tetragonal LaCoAl5 (P4/mmm) (external pressure of 1.5 GPa) was studied in DFT-HSE06, where its electronic DOS in a window of about ±0.2 eV centered on the Fermi energy equals 0.211 states/eV per atom.

Within TASK, cubic Sc3ZnS (Pm-3m) is found to have an electronic DOS in a window of about ±0.2 eV centered on the Fermi energy of 0.370 states/eV per atom.

L12 TiCo3 (Pm-3m) (-0.75% biaxial strain parallel to (001)) was studied in WC, where its electronic DOS in a window of about ±0.2 eV centered on the Fermi energy equals 1.125 states/eV per atom, its ⟨v_F⟩ equals 2.395 10⁵ m/s, its spin polarization near E_F equals -76.38 % and its highest spin moment of any atom equals 1.139 μB.

Within DFT-PBEsol, cubic MgZrNi2 (Fm-3m) (shear strain of +0.75% between the [001] and [110] directions) is found to have an electronic DOS in a window of about ±0.2 eV centered on the Fermi energy of 0.707 states/eV per atom, a ⟨v_F⟩ of 4.582 10⁵ m/s, an E_strained − E_unstrained of 0.190 meV per atom and a τ of 0.528 GPa.

Within DFT-PBEsol, Ti6Zn2As (P-62m) is found to have an electronic DOS in a window of about ±0.2 eV centered on the Fermi energy of 1.031 states/eV per atom, a G_Hill of 70.53 GPa, a Hill-averaged Young's modulus of 179.7 GPa, a C11 of 221.2 GPa, a C12 of 80.86 GPa and a C13 of 98.93 GPa.

Within HISS, orthorhombic CaLaAg4 (Imm2) is found to have an electronic DOS in a window of about ±0.2 eV centered on the Fermi energy of 0.513 states/eV per atom.

Within BEEF-vdW, YHfPt4Zn2 (P-6m2) is found to have an electronic DOS in a window of about ±0.2 eV centered on the Fermi energy of 0.411 states/eV per atom.

Within DFT-r2SCAN, tetragonal MgHf2Ti (P4/mmm) is found to have an electronic DOS in a window of about ±0.2 eV centered on the Fermi energy of 0.869 states/eV per atom and a ⟨v_F⟩ of 2.667 10⁵ m/s.

LaPd2Al (R-3m) was studied in HISS, where its electronic DOS in a window of about ±0.2 eV centered on the Fermi energy equals 0.434 states/eV per atom, its ⟨v_F⟩ equals 6.684 10⁵ m/s, its G_Hill equals 31.07 GPa, its Hill-averaged Young's modulus equals 83.53 GPa, its C11 equals 148.6 GPa and its C12 equals 74.63 GPa.

orthorhombic HfV5 (Cmmm) (in the unit cell of NbV5) was studied in AM05, where its electronic DOS in a window of about ±0.2 eV centered on the Fermi energy equals 1.654 states/eV per atom.

Within mBEEF, tetragonal Mo3Cu2 (I4/mmm) is found to have an electronic DOS in a window of about ±0.2 eV centered on the Fermi energy of 0.813 states/eV per atom.

Within BEEF-vdW, tetragonal NiPdZn2As2 (P-4m2) (uniaxially strained by +0.75% along [100]) is found to have an electronic DOS in a window of about ±0.2 eV centered on the Fermi energy of 0.366 states/eV per atom, an E_strained − E_unstrained of 0.073 meV per atom and a stress along the uniaxial loading direction (positive for tension) of 0.350 GPa.

Within r2SCAN+SOC, L12 TaRh3 (Pm-3m) (-2.4% uniaxial strain along [110]) is found to have an electronic DOS in a window of about ±0.2 eV centered on the Fermi energy of 0.482 states/eV per atom, a ⟨v_F⟩ of 5.607 10⁵ m/s, an E_strained − E_unstrained of 12.51 meV per atom and a stress along the uniaxial loading direction (positive for tension) of -11.90 GPa.

As measured, Sr2Cr3As2O2 (I4/mmm) has an ordered moment of 3.1 μB (for Cr, 4 K, neutron powder diffraction). Sr2Cr3As2O2 (I-4m2) was studied in DFT-r2SCAN, where its electronic DOS in a window of about ±0.2 eV centered on the Fermi energy equals 0.351 states/eV per atom, its spin polarization near E_F equals 21.61 % and its highest spin moment of any atom equals 3.357 μB.

YZr2Rh3 (P4/mmm) was studied in DFT (LDA), where its electronic DOS in a window of about ±0.2 eV centered on the Fermi energy equals 0.786 states/eV per atom.

tetragonal Y2HfInN (P4/mmm) was studied in rev-vdW-DF2, where its electronic DOS in a window of about ±0.2 eV centered on the Fermi energy equals 0.710 states/eV per atom.

trigonal TiVInC (P-3m1) was studied in DFT-r2SCAN, where its electronic DOS in a window of about ±0.2 eV centered on the Fermi energy equals 0.575 states/eV per atom.

Within DFT-HSE06, tetragonal Nb3FeRh2 (P4/mmm) is found to have an electronic DOS in a window of about ±0.2 eV centered on the Fermi energy of 0.577 states/eV per atom, a spin polarization near E_F of 16.22 % and a highest spin moment of any atom of 2.971 μB.

trigonal HfNbSi2C4 (P3m1) ((0001) biaxial strain, ε_∥ = -2.25%, ε_⊥ = 0) was studied in DFT-HSE06, where its electronic DOS in a window of about ±0.2 eV centered on the Fermi energy equals 0.347 states/eV per atom, its E_strained − E_unstrained equals 18.23 meV per atom and its average in-plane stress (σ_xx + σ_yy)/2 (tensile > 0) equals -10.88 GPa.

rhombohedral Ti2Se3 (R-3c) (+1% biaxial strain parallel to (0001)) was studied in DFT-r2SCAN, where its electronic DOS in a window of about ±0.2 eV centered on the Fermi energy equals 0.519 states/eV per atom, its E_strained − E_unstrained equals 0.906 meV per atom and its average in-plane stress (σ_xx + σ_yy)/2 (tensile > 0) equals 0.997 GPa.

hcp Cd (P63/mmc) (external pressure of 3 GPa) was studied in r2SCAN+SOC, where its electronic DOS in a window of about ±0.2 eV centered on the Fermi energy equals 0.198 states/eV per atom and its ⟨v_F⟩ equals 15.09 10⁵ m/s.

Within r2SCAN+SOC, trigonal NiCu3Ag2 (P-3m1) (uniaxially strained by +1% along [0001]) is found to have an electronic DOS in a window of about ±0.2 eV centered on the Fermi energy of 0.450 states/eV per atom, an E_strained − E_unstrained of 0.826 meV per atom and a stress along the uniaxial loading direction (positive for tension) of 1.650 GPa.

monoclinic ordered Hf0.5Ti0.5Ge0.5Si1.5 (C2) was studied in DFT (LDA), where its electronic DOS in a window of about ±0.2 eV centered on the Fermi energy equals 0.332 states/eV per atom.

tetragonal Mo2RuAg (P4mm) was studied in r2SCAN+D3(BJ)-ATM, where its electronic DOS in a window of about ±0.2 eV centered on the Fermi energy equals 0.853 states/eV per atom and its ⟨v_F⟩ equals 2.886 10⁵ m/s.

tetragonal Mn2FeAl (P4/mmm) (in the unit cell of Mn2FeGa) was studied in LDA (VWN), where its electronic DOS in a window of about ±0.2 eV centered on the Fermi energy equals 0.881 states/eV per atom, its ⟨v_F⟩ equals 2.508 10⁵ m/s, its spin polarization near E_F equals 17.83 % and its highest spin moment of any atom equals 1.735 μB.

Within DFT-HSE06, monoclinic ordered Zr0.25Ti0.75Si (Cm) (uniaxially strained by +2% along [100]) is found to have an electronic DOS in a window of about ±0.2 eV centered on the Fermi energy of 0.240 states/eV per atom, an E_strained − E_unstrained of 3.361 meV per atom and a stress along the uniaxial loading direction (positive for tension) of 3.555 GPa.

Within DFT-PBEsol, rhombohedral Ga4NAs2P (R3m) is found to have an electronic DOS in a window of about ±0.2 eV centered on the Fermi energy of 0.078 states/eV per atom.

rhombohedral LaHfAs2 (R-3m) was studied in DFT-r2SCAN, where its electronic DOS in a window of about ±0.2 eV centered on the Fermi energy equals 0.386 states/eV per atom, its ⟨v_F⟩ equals 6.282 10⁵ m/s, its Drude plasma energy ħω_p averaged over directions equals 4.454 eV, its Drude ħω_p (ab-plane component) equals 4.508 eV, its ħω_p,c equals 4.343 eV and its direction-averaged ρλ equals 17.34 10⁻¹⁶ Ω m².

tetragonal Au2Cu (I4/mmm) was studied in DFT (LDA), where its electronic DOS in a window of about ±0.2 eV centered on the Fermi energy equals 0.300 states/eV per atom and its ⟨v_F⟩ equals 10.55 10⁵ m/s.

Within DFT (LDA), tetragonal ZrVRu2 (P4/mmm) (in the unit cell of ZrTaRu2) is found to have an electronic DOS in a window of about ±0.2 eV centered on the Fermi energy of 1.307 states/eV per atom, a ⟨v_F⟩ of 1.975 10⁵ m/s and a highest spin moment of any atom of 0.000 μB.

Within r2SCAN+SOC, tetragonal NbRh2Hg (I4/mmm) is found to have an electronic DOS in a window of about ±0.2 eV centered on the Fermi energy of 0.410 states/eV per atom and a ⟨v_F⟩ of 5.683 10⁵ m/s.

orthorhombic CaAg2 (Imma) (-1.5% biaxial strain parallel to (010)) was studied in DFT-r2SCAN, where its electronic DOS in a window of about ±0.2 eV centered on the Fermi energy equals 0.369 states/eV per atom, its E_strained − E_unstrained equals 4.117 meV per atom and its average in-plane stress (σ_xx + σ_yy)/2 (tensile > 0) equals -2.018 GPa.